Simulation summary

NbWO4 [P21/c], at 2 GPa
functional: GGA-PBEsol
DOS within ~0.4 eV of E_F: 0.921 states/eV per atom

Ta-Pd compound TaPd₅ [F4̄3m], constrained to the HfPd₅ lattice
functional: LDA
calculated band gap: 0.00 eV

YP [Fm-3m]
functional: GGA-PBE
Poisson's ratio (Voigt–Reuss–Hill average): 0.219
longitudinal sound velocity v_l (polycrystalline): 6.230 km/s
polycrystalline transverse sound velocity: 3.737 km/s
θ_D from elastic constants: 434.2 K

SiSn [C222]
functional: GFN1-xTB (tight binding)
volume: 19.1 Å³/atom

calcite CaCO3 [R-3c], +1.6% biaxial strain in the (0001) plane
functional: r²SCAN
volume: 12.5 Å³/atom
lab value: unstrained CaCO3 (R-3c): volume = 12.22 Å³/atom (diffraction)

Cu3Au-type Pt₃Sn, external pressure of 8 GPa
functional: LDA
volume: 15.2 Å³/atom
lab value: Pt3Sn (Pm-3m) at ambient pressure: volume = 16.00 Å³/atom (diffraction)

Ga2AlN3 [P63mc], +2.25% shear strain between [0001] and [11-20]
functional: PET-MAD-S 1.6 (machine-learned potential)
E_strained − E_unstrained: 1.776 meV atom⁻¹
shearing stress: 2.264 GPa

lanthanum cobalt aluminum oxide La₂CoAlO₆ [P4/mmm]
functional: GGA-PBE
DOS within ~0.2 eV of E_F: 0.346 states/eV per atom
spin polarisation in the vicinity of the Fermi level: -73.50 %